compound & symmetry & case & method & remark & result & experiment \\
\hline
beta-zirconium diantimonide(210) surface & - & - & r2SCAN & - & WF 4.37 eV & - \\
CeCu3Gd11O24Sr & P-1, No. 2 & - & HSE06 & the magnetic order is undecided & net magnetic moment μ 0.17 Bohr magnetons per atom & - \\
rocksalt hafnium(IV) carbide(100) surface & Fm$\bar{3}$m & - & PET-MAD, on structures that it relaxed and DFT didn't & on (100), with the saddle 0.35 eV below the gas & dissociative adsorption barrier of gas-phase H$_{2}$O (MLIP, on MLIP-relaxed structures) 0.00 eV & - \\
CsCuHfTeS2 & Cmcm & - & r2SCAN+rVV10 & - & mean atomic volume 27.2 A^3/atom & - \\
LaW4Mo2N9 & Amm2 & temperature: 1600 & PET-MAD, by classical dynamics at 300 K & - & linear expansion coefficient α at room temperature from uMLIP molecular dynamics 5.9 ppm/K & - \\
Bi2SiS4 & Ccce & - & r2SCAN+rVV10 & - & formation energy per atom -0.48 eV per atom & - \\
Mo$_{6}$NbS$_{8}$ & P1 & - & PBEsol & - & net magnetic moment μ 0.00 Bohr magnetons per atom & - \\
FeMg$_{11}$GdSi$_{11}$O$_{36}$ & Pm & - & r2SCAN & the magnetic order is undecided & min(E$_{non}$-FM) − E$_{FM}$ 0.0 meV per magnetic atom & - \\
Al$_{2}$CaNi & Cmcm & - & r2SCAN & - & bulk modulus B 64 GPa & - \\
La$_{3}$O$_{24}$PbW$_{6}$ & P1 & - & HSE06 & - & calculated electronic band gap E$_{g}$ with SOC included 2.31 eV; mass density 6.82 g/cm3; E$_{compound}$ − E$_{competing}$ phases 38 meV per atom & - \\
NaLiAl3SbTe4 & Pm & - & derived from HSE06, and from the study of doping limits (r2SCAN+rVV10, against HSE06's band edges) & - & width of the Fermi-level window between the doping limits 1.13 eV & - \\
CeNiGe$_{3}$ & I4mm & (100) slab & LDA & - & WF 4.16 eV & - \\
Gd$_{2}$Mn$_{2}$O$_{7}$(001) surface & P2$_{1}$ & - & r2SCAN & - & VBM depth below vacuum 5.63 eV & - \\
BiHo$_{3}$S$_{6}$ & Ia$\bar{3}$ & - & HSE06 & 4f levels left out & calculated smallest direct band-gap energy E$_{g}$,dir 2.65 eV & - \\
Ag$_{12}$Mo$_{4}$O$_{17}$ & R$\bar{3}$m & - & r2SCAN+U & - & modulus of elasticity in shear 14 GPa; modulus of elasticity 39 GPa & - \\
LiMgGaO3 & Cmc21 & - & DD-r2SCANH with spin-orbit coupling & - & E$_{g}$^dir − E$_{g}$ (DD-r2SCANH) 0.00 eV & - \\
Zr5C4 & C2/m & - & r2SCAN & - & bulk modulus B 184 GPa & - \\
titanium(IV) oxide (TiO$_{2}$) & C2/m & - & r2SCANh & - & mean atomic volume 11.8 A^3/atom & TiO2 (P42/mnm): volume = 10.41 Å³/atom (diffraction) \\
AlAu$_{2}$ThTl & P4/nmm & - & r2SCAN & - & net magnetic moment μ 0.00 Bohr magnetons per atom & - \\
HgPtS$_{2}$ & P2$_{1}$/c & - & r2SCAN+rVV10 & - & mass density 9.28 g/cm3; E$_{compound}$ − E$_{competing}$ phases 24 meV per atom; cohesive energy 3.62 eV per atom & - \\
C$_{3}$InK$_{5}$N$_{6}$ & P1 & - & HSE06 & - & calculated energy gap 3.62 eV & - \\
MoO$_{6}$TeZn(001) surface & P2$_{1}$2$_{1}$2 & - & the study of adsorption in HSE06 (starting from r2SCAN+rVV10's structures) & - & DFT-HSE06 adsorption energy of atomic hydrogen -0.04 eV & - \\
C$_{12}$Sc$_{6}$V$_{7}$ & R$\bar{3}$ & - & r2SCAN & - & mass density 4.81 g/cm3; E$_{compound}$ − E$_{competing}$ phases 122 meV per atom; cohesive energy 6.46 eV per atom; density of states at the Fermi level 0.30 per eV per atom & - \\
Sc3B5O12 & Pmna & - & HSE06 & - & calculated energy gap 6.02 eV & - \\
MnO2 & Pnma & (301) surface & HSE06, as a correction to r2SCAN+rVV10 & - & HSE06 depth of the valence band maximum below the vacuum level 8.94 eV; E$_{vac}$ − E$_{CBM}$ (HSE06, most stable face) 6.53 eV & MnO2 (β, P42/mnm): electron affinity = 5.29 eV (pyrolytic, high vacuum after heat treatment) \\
BeBr$_{6}$Pt & P$\bar{1}$ & - & r2SCAN & - & net magnetic moment μ 0.00 Bohr magnetons per atom & - \\
As$_{2}$Be$_{2}$Ca$_{2}$S & R$\bar{3}$m & - & HSE06 & - & calculated energy gap 1.44 eV & - \\
Cr5C4 & I4/m & (001) surface, slab: large & RPBE & - & E$_{ad}$ of N using RPBE -0.16 eV; E$_{ad}$ of O using RPBE 0.15 eV; nitrogen adsorption energy minus oxygen adsorption energy calculated with the RPBE functional -0.31 eV & - \\
garnet-type Ca$_{3}$O$_{12}$Te$_{2}$Zn$_{3}$(100) surface & - & - & r2SCAN & may be polar & surface energy per unit area 1.53 J m⁻² & - \\
O$_{10}$RuTi$_{4}$ & P4$_{2}$/mnm & - & r2SCAN & - & net magnetic moment μ 0.00 Bohr magnetons per atom & - \\
KTe$_{3}$V$_{3}$(011) surface & P$\bar{1}$ & - & r2SCAN+rVV10 & - & surface energy per unit area 0.29 J m⁻² & - \\
AsSiTa(011) surface & Pnma & - & r2SCAN & - & surface energy per unit area 1.65 J m⁻² & - \\